Calculated properties

[HSE06] MoSn₂S₆ (#12), (001) plane strained biaxially by -3.6%: largest spin moment on one atom = 1.694 μB
[r²SCAN] K₂Fe₂Ge₂O₇ (#8): largest spin moment on one atom = 3.660 μB
[HSE06] BaMnSb2 (I4/mmm): largest spin moment on one atom = 4.317 μB [experiment: ordered moment 3.95 μB (for Mn, at 4 K, by neutron diffraction, on a single crystal)]
[PBE+U] Cs₄Fe₃NiF₁₂ (#229): largest spin moment on one atom = 3.790 μB
[PBE] La₃Mn₄Ni₉B₂ (#191): largest spin moment on one atom = 3.270 μB
[PBEsol] TiVS₂Se₂, freestanding sheet (remark: doubtful): largest spin moment on one atom = 0.192 μB
[PBE+U] pyrochlore Y₂Mn₂O₇: largest spin moment on one atom = 3.100 μB
[LDA] HfTi₂VO₈ (#3), uniaxially strained by +2% along [010]: largest spin moment on one atom = 0.790 μB, energy relative to the unstrained cell = 2.233 meV/atom, uniaxial stress, positive in tension = 3.201 GPa